| crystal | symmetry | case | expt. | method | remark | result |
|---|---|---|---|---|---|---|
| RuTiAl | I4mm, No. 107 | applied [110]–[001] shear of +2.25% | - | r²SCAN | - | N(E) within ~0.2 eV of E_F 0.363 states/eV per atom; ⟨v_F⟩ 2.767 10⁵ m/s; spin polarization near E_F 35.61 %; maximum local spin moment 0.625 μB; total energy per atom referenced to zero strain 2.462 meV atom⁻¹; shear stress σ_s 2.377 GPa |
| HgLaScCd | F-43m | - | - | TASK | - | N(E) within ~0.2 eV of E_F 0.827 states/eV per atom; ⟨v_F⟩ 3.647 10⁵ m/s |
| Hf2TiTe6 | P-3m1 | - | - | vdW-DF3-opt1 | - | N(E) within ~0.2 eV of E_F 0.398 states/eV per atom |
| NbMoCN | R3m, No. 160 | - | - | LDA | - | N(E) within ~0.2 eV of E_F 0.396 states/eV per atom; ⟨v_F⟩ 5.193 10⁵ m/s |
| HfZr3N | Pm-3m, No. 221 | - | - | LDA | - | N(E) within ~0.2 eV of E_F 0.791 states/eV per atom; G_VRH 83.90 GPa; Young's modulus (Voigt–Reuss–Hill average) 213.4 GPa; elastic constant C11 251.1 GPa; elastic constant C12 108.0 GPa; elastic constant C44 93.33 GPa |
| BaPt3 | R-3m, No. 166 | [11-20] axis strained uniaxially by -3% | - | HSE | - | N(E) within ~0.2 eV of E_F 0.323 states/eV per atom; ⟨v_F⟩ 7.657 10⁵ m/s; total energy per atom referenced to zero strain 19.56 meV atom⁻¹; uniaxial stress (tension positive) -8.388 GPa |
| MgAgInAl | Cm, No. 8 | - | - | LDA | - | N(E) within ~0.2 eV of E_F 0.266 states/eV per atom; ⟨v_F⟩ 10.26 10⁵ m/s |
| NiRhCu8 | P2/m, No. 10 | - | - | AM05 | - | N(E) within ~0.2 eV of E_F 0.546 states/eV per atom |
| Ta2Pt3 | I4/mmm, No. 139 | - | - | HSE | - | N(E) within ~0.2 eV of E_F 0.469 states/eV per atom; G_VRH 118.1 GPa; Young's modulus (Voigt–Reuss–Hill average) 307.4 GPa; elastic constant C11 481.6 GPa; elastic constant C12 101.7 GPa; elastic constant C13 181.3 GPa |
| L12 CrPt3 | - | (001) in-plane biaxial strain of -0.75% | unstrained CrPt3 (Pm-3m): ordered moment 2.88 μB (for Cr, polarized neutron diffraction) | r²SCAN | - | N(E) within ~0.2 eV of E_F 1.230 states/eV per atom; spin polarization near E_F 50.77 %; maximum local spin moment 3.158 μB; total energy per atom referenced to zero strain 1.632 meV atom⁻¹; mean biaxial stress (tension positive) -2.503 GPa |
| TiNbCu3Al | Amm2, No. 38 | - | - | BEEF-vdW | - | N(E) within ~0.2 eV of E_F 0.871 states/eV per atom |
| Hf2Ge | I4/mcm, No. 140 | [100] axis strained uniaxially by +1.5% | - | WC | doubtful | N(E) within ~0.2 eV of E_F 0.381 states/eV per atom |
| LaY3 | P-6m2, No. 187 | - | - | LDA | - | N(E) within ~0.2 eV of E_F 1.960 states/eV per atom; ⟨v_F⟩ 2.124 10⁵ m/s |
| Hf3Ru2Ni | P4/mmm, No. 123 | - | - | r²SCAN+rVV10 | - | N(E) within ~0.2 eV of E_F 0.640 states/eV per atom |
| Ti6C | P-31m, No. 162 | in the Ti6N lattice | - | r²SCAN | - | N(E) within ~0.2 eV of E_F 0.724 states/eV per atom |
| Ti2Pd2LiAg | Amm2, No. 38 | - | - | r²SCAN | - | N(E) within ~0.2 eV of E_F 0.540 states/eV per atom |
| L12 Ag3In | - | applied [110]–[001] shear of +5.4% | - | GGA-PBEsol | - | N(E) within ~0.2 eV of E_F 0.295 states/eV per atom; ⟨v_F⟩ 12.09 10⁵ m/s; shear stress σ_s 1.907 GPa |
| ZrAuGa | P63mc, No. 186 | - | - | sX-LDA | - | N(E) within ~0.2 eV of E_F 0.255 states/eV per atom |
| PdAu2Zn | P4mm, No. 99 | - | - | r²SCAN-L | - | N(E) within ~0.2 eV of E_F 0.294 states/eV per atom; ⟨v_F⟩ 9.487 10⁵ m/s |
| AgNi5 | Pmmm, No. 47 | - | - | GGA-PBEsol | - | N(E) within ~0.2 eV of E_F 1.581 states/eV per atom; spin polarization near E_F -77.53 %; G_VRH 77.75 GPa; Young's modulus (Voigt–Reuss–Hill average) 205.8 GPa; maximum local spin moment 0.675 μB; Poisson's ratio from the Hill-averaged bulk and shear moduli 0.324 |
| RuNi2Cu | P-6m2, No. 187 | [1-100] axis strained uniaxially by -1.5% | - | r²SCAN | - | N(E) within ~0.2 eV of E_F 1.002 states/eV per atom; ⟨v_F⟩ 3.421 10⁵ m/s; intraband plasma frequency ω_p (isotropic average) 6.160 eV; ρ_0λ averaged over transport directions 6.435 10⁻¹⁶ Ω m²; total energy per atom referenced to zero strain 1.925 meV atom⁻¹; uniaxial stress (tension positive) -3.714 GPa |
| TiCoPtGa | I-4m2, No. 119 | under 4 GPa | - | PBEsol+SOC | - | N(E) within ~0.2 eV of E_F 0.482 states/eV per atom |
| Ta3Mo5 | Im-3m, No. 229 | - | - | LDA | - | N(E) within ~0.2 eV of E_F 0.489 states/eV per atom; G_VRH 107.7 GPa; Young's modulus (Voigt–Reuss–Hill average) 284.7 GPa; elastic constant C11 462.5 GPa; elastic constant C12 168.2 GPa; elastic constant C44 87.21 GPa |
| RhPt2NiAl4 | Cmmm | - | - | BLYP | - | N(E) within ~0.2 eV of E_F 0.404 states/eV per atom |
| Co2RuSi2 | I4/mmm, No. 139 | (001) in-plane biaxial strain of +1% | - | LDA | - | N(E) within ~0.2 eV of E_F 1.311 states/eV per atom |
| Rh4CuAl5 | P-6m2 | on the lattice of Ag4CuAl5 | - | r²SCAN | - | N(E) within ~0.2 eV of E_F 0.628 states/eV per atom |
| alpha-Sn | Fd-3m | -3% uniaxial strain along [110], other dimensions held | - | GGA-PBEsol | - | N(E) within ~0.2 eV of E_F 0.065 states/eV per atom; total energy per atom referenced to zero strain 7.893 meV atom⁻¹; uniaxial stress (tension positive) -2.232 GPa |
| NiInCu2 | I-4m2, No. 119 | - | - | vdW-DF | doubtful: it relaxed to a cell whose proportions differ from the given one's by over 8% | N(E) within ~0.2 eV of E_F 0.468 states/eV per atom; ⟨v_F⟩ 7.551 10⁵ m/s |
| InGaAsSb | P4mm, No. 99 | (001) in-plane biaxial strain of +1.5% | - | optPBE-vdW | - | N(E) within ~0.2 eV of E_F 0.395 states/eV per atom; ⟨v_F⟩ 7.462 10⁵ m/s; total energy per atom referenced to zero strain 2.553 meV atom⁻¹; mean biaxial stress (tension positive) 1.003 GPa |
| ScPtIn | P-62m | - | - | GGA-PBEsol | - | N(E) within ~0.2 eV of E_F 0.660 states/eV per atom |
| TaMoCo2 | Cmmm, No. 65 | - | - | HSE | - | N(E) within ~0.2 eV of E_F 0.650 states/eV per atom; ⟨v_F⟩ 5.629 10⁵ m/s |
| MnFe2 | Cmcm | - | - | r²SCAN | - | N(E) within ~0.2 eV of E_F 1.128 states/eV per atom |